DFT results

ordered BeTe₀.₅Se₀.₅ (P-4m2) was studied in r2SCAN meta-GGA, where its refractive index for light polarized perpendicular to the c axis equals 2.508 and its refractive index for polarisation parallel to the c-axis equals 2.505. CaAg₂SiTe₄ (I-42m) was studied in r2SCAN meta-GGA, where its refractive index for light polarized perpendicular to the c axis equals 2.731 and its refractive index for polarisation parallel to the c-axis equals 2.736. Within r2SCAN meta-GGA, rhombohedral AgTaO₃ (R3c) is found to have a refractive index for light polarized perpendicular to the c axis of 2.434 and a refractive index for polarisation parallel to the c-axis of 2.424. Mg2Sn2AsP3 (C2) was studied in r2SCAN meta-GGA, where its refractive index for polarisation parallel to the c-axis equals 2.870, its refractive index n_b (E ∥ b) equals 2.874 and its refractive index with the optical electric field at polar angle 64° from the z-axis and azimuthal angle 0° from the x-axis equals 2.976. Within r2SCAN meta-GGA, Sn3GeSe4 (Pm) is found to have a refractive index with the optical electric field at polar angle 65° from the z-axis and azimuthal angle 180° from the x-axis of 3.707, a refractive index with the optical electric field at polar angle 25° from the z-axis and azimuthal angle 0° from the x-axis of 3.817 and a refractive index n_b (E ∥ b) of 3.975. Within r2SCAN meta-GGA, AgMg₂InSe₄ (I-42m) is found to have a refractive index for light polarized perpendicular to the c axis of 2.376 and a refractive index for polarisation parallel to the c-axis of 2.344. NaMg₄V₃O₁₂ (I-42d) was studied in r2SCAN meta-GGA, where its refractive index for light polarized perpendicular to the c axis equals 1.883 and its refractive index for polarisation parallel to the c-axis equals 1.811. Within r2SCAN meta-GGA, YAl₇N₈ (Cm) is found to have a refractive index with the optical electric field at polar angle 2° from the z-axis and azimuthal angle 0° from the x-axis of 2.142, a refractive index n_b (E ∥ b) of 2.144 and a refractive index with the optical electric field at polar angle 88° from the z-axis and azimuthal angle 180° from the x-axis of 2.165. Ca₂MgAs₂ (Cmc2₁) was studied in r2SCAN meta-GGA, where its refractive index n_a (E ∥ a) equals 2.797, its refractive index n_b (E ∥ b) equals 2.791 and its refractive index for polarisation parallel to the c-axis equals 2.778. SrCaMgSbP (Cmc2₁) was studied in r2SCAN meta-GGA, where its refractive index n_a (E ∥ a) equals 2.822, its refractive index n_b (E ∥ b) equals 2.771 and its refractive index for polarisation parallel to the c-axis equals 2.848. Within r2SCAN meta-GGA, Zn₂AsPO₇ (Cm) is found to have a refractive index with the optical electric field at polar angle 40° from the z-axis and azimuthal angle 180° from the x-axis of 1.782, a refractive index n_b (E ∥ b) of 1.793 and a refractive index with the optical electric field at polar angle 50° from the z-axis and azimuthal angle 0° from the x-axis of 1.816. Within r2SCAN meta-GGA, Mg2CdSeS2 (Cmc21) is found to have a refractive index n_a (E ∥ a) of 2.101, a refractive index n_b (E ∥ b) of 2.104 and a refractive index for polarisation parallel to the c-axis of 2.129. Zn₂SnGeN₄ (Pmn2₁) was studied in r2SCAN meta-GGA, where its refractive index n_a (E ∥ a) equals 2.526, its refractive index n_b (E ∥ b) equals 2.464 and its refractive index for polarisation parallel to the c-axis equals 2.535. ordered Ga₀.₅Al₀.₅P (I-42d) was studied in r2SCAN meta-GGA, where its refractive index for light polarized perpendicular to the c axis equals 2.879 and its refractive index for polarisation parallel to the c-axis equals 2.879. Within r2SCAN meta-GGA, KB21H18 (C2) is found to have a refractive index with the optical electric field at polar angle 75° from the z-axis and azimuthal angle 180° from the x-axis of 1.673, a refractive index n_b (E ∥ b) of 1.687 and a refractive index with the optical electric field at polar angle 15° from the z-axis and azimuthal angle 0° from the x-axis of 1.816. Within r2SCAN meta-GGA, Pb₃GeO₅ (P2₁) is found to have a refractive index with the optical electric field at polar angle 34° from the z-axis and azimuthal angle 180° from the x-axis of 2.177, a refractive index n_b (E ∥ b) of 2.257 and a refractive index with the optical electric field at polar angle 56° from the z-axis and azimuthal angle 0° from the x-axis of 2.279. chalcopyrite ZnSiAs₂ was studied in r2SCAN meta-GGA, where its refractive index for light polarized perpendicular to the c axis equals 3.309 and its refractive index for polarisation parallel to the c-axis equals 3.339. In the lab, ZnSiAs2 (I-42d) shows a refractive index of 3.2593 (at 1600 nm, in the basal plane, 298 K) and a refractive index of 3.1953 (at 11500 nm, along c, 300 K). GeTe₂ (I-42d) was studied in r²SCAN and r²SCAN+rVV10, where its refractive index for light polarized perpendicular to the c axis equals 3.255 and its refractive index for polarisation parallel to the c-axis equals 3.390. Within r²SCAN and r²SCAN+rVV10, Ba₂CaBi₂ (Cmc2₁) is found to have a refractive index n_a (E ∥ a) of 2.939, a refractive index n_b (E ∥ b) of 2.874 and a refractive index for polarisation parallel to the c-axis of 2.916. wurtzite BAs (P6₃mc) was studied in r2SCAN meta-GGA, where its refractive index for light polarized perpendicular to the c axis equals 2.990 and its refractive index for polarisation parallel to the c-axis equals 3.092. Measurements on BAs (F-43m) find a refractive index of 3.29 (at 657 nm, Fabry-Perot interference). Measurements on BAs (zincblende, F-43m) find a refractive index of 3.29 (298 K). MgSb₂F₁₂ (C2) was studied in r²SCAN and r²SCAN+rVV10, where its refractive index with the optical electric field at polar angle 9° from the z-axis and azimuthal angle 0° from the x-axis equals 1.452, its refractive index n_b (E ∥ b) equals 1.460 and its refractive index with the optical electric field at polar angle 81° from the z-axis and azimuthal angle 180° from the x-axis equals 1.460. ordered Mg₀.₇₅Hg₀.₂₅Se (Pmn2₁) was studied in r²SCAN and r²SCAN+rVV10, where its refractive index n_a (E ∥ a) equals 2.281, its refractive index n_b (E ∥ b) equals 2.254 and its refractive index for polarisation parallel to the c-axis equals 2.285. Within r2SCAN meta-GGA, BaSr₂MoN₄ (Pmn2₁) is found to have a refractive index n_a (E ∥ a) of 2.259, a refractive index n_b (E ∥ b) of 2.213 and a refractive index for polarisation parallel to the c-axis of 2.245. Within r2SCAN meta-GGA, In₂AlF₉ (P321) is found to have a refractive index for light polarized perpendicular to the c axis of 1.404 and a refractive index for polarisation parallel to the c-axis of 1.408. MgIn₂Te₄ (P-42m) was studied in r2SCAN meta-GGA, where its refractive index for light polarized perpendicular to the c axis equals 2.787 and its refractive index for polarisation parallel to the c-axis equals 2.740. Cu₂Al₂Te₃Se (C2) was studied in r²SCAN and r²SCAN+rVV10, where its refractive index with the optical electric field at polar angle 27° from the z-axis and azimuthal angle 0° from the x-axis equals 2.865, its refractive index n_b (E ∥ b) equals 2.868 and its refractive index with the optical electric field at polar angle 63° from the z-axis and azimuthal angle 180° from the x-axis equals 2.884. SrAlSiH (P3m1) was studied in r2SCAN meta-GGA, where its refractive index for light polarized perpendicular to the c axis equals 3.475 and its refractive index for polarisation parallel to the c-axis equals 3.118. Bi₃InS₆ (R3m) was studied in r2SCAN meta-GGA, where its refractive index for light polarized perpendicular to the c axis equals 3.456 and its refractive index for polarisation parallel to the c-axis equals 2.735. FeAsP (Pmn21) was studied in r2SCAN meta-GGA, where its refractive index n_a (E ∥ a) equals 4.315, its refractive index n_b (E ∥ b) equals 4.484 and its refractive index for polarisation parallel to the c-axis equals 4.711. LaPO4 (P6222) was studied in r2SCAN meta-GGA, where its refractive index for light polarized perpendicular to the c axis equals 1.639 and its refractive index for polarisation parallel to the c-axis equals 1.728. In the lab, LaPO4 (monazite, P21/c) shows a refractive index of 1.84 (at 589 nm, greatest principal value). AgInSiSe₄ (I-4) was studied in r2SCAN meta-GGA, where its refractive index for light polarized perpendicular to the c axis equals 2.670 and its refractive index for polarisation parallel to the c-axis equals 2.651. Within r²SCAN and r²SCAN+rVV10, Cu₃NbTe₂Se₂ (Cmm2) is found to have a refractive index n_a (E ∥ a) of 2.968, a refractive index n_b (E ∥ b) of 2.836 and a refractive index for polarisation parallel to the c-axis of 2.849.